Calculated properties

## In2NbVO8 (P2)
DFT-LDA results
ΔHf: -2.50 eV/atom

## Al2PAs (R3m), -2.4% biaxial strain in the (10-10) plane, other dimensions held
G0W0+BSE results
RI at 589 nm (incl. excitons): 3.140

## LuAl2 (P6/mmm, hexagonal)
mBEEF results
D(E) averaged from about 0.2 eV below to about 0.2 eV above EF: 0.367 states/eV per atom
mean carrier speed at the Fermi energy: 6.405 10⁵ m/s

## RbAlBiH (P3m1, trigonal)
SG4 results
elastic stiffness constant C13: 11.29 GPa
elastic stiffness constant C33: 26.37 GPa
elastic stiffness constant C44: 13.33 GPa
Poisson's ratio from the Hill-averaged bulk and shear moduli: 0.244
polycrystalline longitudinal sound velocity: 2.976 km s⁻¹
polycrystalline shear wave velocity: 1.731 km s⁻¹

## BaCuSeF (P4/nmm, tetragonal), on the lattice of BaCuTeF
PBE0 results
calculated minimum vertical band gap: 3.056 eV
expt.: unstrained BaCuSeF (P4/nmm): optical gap 3.0 eV (at about 300 K)

## Ti2Al3 (I4/mmm, tetragonal)
GGA-PBEsol results
elastic stiffness constant C33: 158.2 GPa
elastic stiffness constant C44: 59.08 GPa
Poisson's ratio from the Hill-averaged bulk and shear moduli: 0.308
polycrystalline longitudinal sound velocity: 6.897 km s⁻¹
polycrystalline shear wave velocity: 3.633 km s⁻¹
Debye characteristic temperature from elastic data: 481.3 K

## Nb4GaO8 (F-43m, cubic)
r²SCAN results
D(E) averaged from about 0.4 eV below to about 0.4 eV above EF: 0.425 states/eV per atom

## F (fluorine) (Cmce, orthorhombic)
HSE06+D3 results
lattice parameter a: 5.186 angstrom
b-axis length: 3.556 angstrom
cell parameter along the c axis: 6.761 angstrom
ρ: 2.024 g/cm^3
average nearest-neighbor distance: 1.389 angstrom
shortest F nearest-neighbour distance: 1.389 angstrom
expt.: F2 (solid): density 1.9 g/cm³